Simulation summary

We ran DFT (PBE) on β-Li3PO4 ((100)-plane biaxial strain: -0.75%) and found that its cell parameter a is 6.184 Å, its unit cell dimension b is 5.235 Å, its c is 4.861 Å, its ρ is 2.444 g/cc, its avg. NN distance r_NN is 1.701 Å and its d_min(P–first shell) is 1.557 Å. Experimentally, Li3PO4 (Pmn21) has a = 6.115, b = 5.234, c = 4.845 Å (on the paper's own axes). Experimentally, unstrained Li3PO4 (lithiophosphate, Pmn21) has a density of 2.48 g/cm³ (X-ray). We ran DFT (PBE) on orthorhombic Cd3PSb (Cmme) and found that its volume per atom is 27.6 Å³ per atom. When gamma-Si3N4 (+1% biaxial (001) strain at constant perpendicular cell length) is calculated with DFT (PBE), the wavenumber of the lowest-lying optical phonon at the Brillouin zone centre (negative if imaginary) is 292.9 1/cm, the mean electronic dielectric constant ε_∞ is 5.362, the orientationally averaged refractive index in the long-wavelength limit is 2.316 and the refractive index difference n_e − n_o is -0.009. In experiments on unstrained Si3N4 (amorphous), the refractive index is 2.05 (298 K). In experiments on unstrained Si3N4 (phase not stated), the electronic permittivity is 4. When orthorhombic ordered Cu3Sn0.5Ge0.5 (Pmm2) (+3% [001] uniaxial strain, lateral dimensions fixed) is calculated with DFT-LDA, the N(E) within ~0.2 eV of E_F is 0.290 states/eV per atom.